r²SCAN gives trigonal Cu2GeS4Sr (space group P3221) (ε_[11-20] = +3%, uniaxial) a volume of 21.0 Å^3/atom. In the lab, unstrained Cu2GeS4Sr (P32) shows a volume of 20.81 Å³/atom (diffraction).
SevenNet-l3i5 (machine-learned potential) predicts that BaLaFe4O7 (space group I-4) has a volume of 15.3 Å^3/atom.
HISS predicts that Ti3Al (space group P63/mmc) has a volume of 16.3 Å^3/atom. Experimentally, Ti3Al (P63/mmc) has a volume of 16.72 Å³/atom (300 K, diffraction).
PET-MAD-S 1.6 (machine-learned potential) predicts that tetragonal CdSe5Sn4 (space group I4/mmm) has a volume of 26.8 Å^3/atom.
r²SCAN predicts that LiIn2Te3I (space group Cm) has a volume of 36.9 Å^3/atom.
PBEsol gives rhombohedral Al6Sn5 (space group R-3c) a volume of 24.7 Å^3/atom.
rVV10 predicts that trigonal Mo2Se8Sn (space group P-3m1) has a volume of 29.7 Å^3/atom.
MACE-MPA-0 (machine-learned potential) predicts that tetragonal LiNi8 (space group I4/mmm) has a volume of 11.0 Å^3/atom.